crystal & symmetry & lab value & theory & total magnetic moment per atom [μB per atom] \\
\hline
MgFeP2O7 & P-1 & - & r²SCAN+U & 0.00 \\
lanthanum nickel oxide La2Ni2O5 & C2/c & - & r²SCAN+U & 0.00 \\
CsNiCl3 (cesium nickel trichloride) & P6_3/mmc & - & r²SCAN+U+rVV10 & 0.00 \\
TlBa2YCu2O7 & P4/mmm & - & r2SCAN & 0.00 \\
BiMo2O7(O3) & P2_1/m & - & r²SCAN+rVV10 & 0.08 \\
NaEuCu2F8 & I422 & - & r2SCAN & 0.67 \\
U(HPO3)2 & P-3m1 & - & r²SCAN+rVV10 & 0.00 \\
BaRuO3 (barium ruthenate) & P3m1 & BaRuO3 (3C cubic perovskite, Pm-3m): saturation moment per atom = 0.16 μB & r2SCAN & 0.00 \\